Calculated properties

MoSnO4 (P2_13), +1.5% isotropic strain within the (001) plane; r2SCAN meta-GGA (remark: without LO-TO splitting); highest Γ-point phonon frequency: 934 cm⁻¹ [measured: MoSnO4 (P213): highest zone-centre phonon = 911 cm⁻¹ (nanostructure, Raman)]
ScAl2CNO (R-3m); r2SCAN meta-GGA (remark: without LO-TO splitting); highest Γ-point phonon frequency: 772 cm⁻¹
CuHg2InSe4 (I-4), -0.5% isotropic strain within the (001) plane; SevenNet-0 (machine-learned potential) (remark: without LO-TO splitting); highest Γ-point phonon frequency: 192 cm⁻¹
Rb2NaIrCl6 (I4/m); HSE06 hybrid DFT (remark: without LO-TO splitting); highest Γ-point phonon frequency: 336 cm⁻¹
RbReCl6 (R-3), +1% isotropic strain within the (10-10) plane; SevenNet-0 (machine-learned potential) (remark: without LO-TO splitting); highest Γ-point phonon frequency: 328 cm⁻¹
VAu (Pmma); PET-MAD-S 1.6 (machine-learned potential) (remark: without LO-TO splitting); highest Γ-point phonon frequency: 261 cm⁻¹
InAl2N3 (Imm2); DFT (PBEsol) (remark: without LO-TO splitting); highest Γ-point phonon frequency: 719 cm⁻¹
TiPtS2Se2 (C2/m); r2SCAN+rVV10 (remark: without LO-TO splitting); highest Γ-point phonon frequency: 332 cm⁻¹
IrSnTe (P2_1/c), -1.5% isotropic strain within the (001) plane; PET-OMat-S (machine-learned potential) (remark: without LO-TO splitting); highest Γ-point phonon frequency: 231 cm⁻¹
MgCdO2 (R3m), +1.2% biaxial strain in the (0001) plane; DFT (PBEsol) (remark: without LO-TO splitting); highest Γ-point phonon frequency: 542 cm⁻¹
Rh5Cu (P4/mmm), at 4 gigapascals; DFT (PBEsol) (remark: without LO-TO splitting); highest Γ-point phonon frequency: 266 cm⁻¹
skippenite (Bi2Se2Te) (R-3m), at 3 GPa; r2SCAN+D3(BJ) (remark: without LO-TO splitting); highest Γ-point phonon frequency: 181 cm⁻¹ [measured: Bi2Se2Te (rhombohedral tetradymite-type, R-3m) at ambient pressure: highest zone-centre phonon = 159 cm⁻¹ (300 K, polarised micro-Raman)]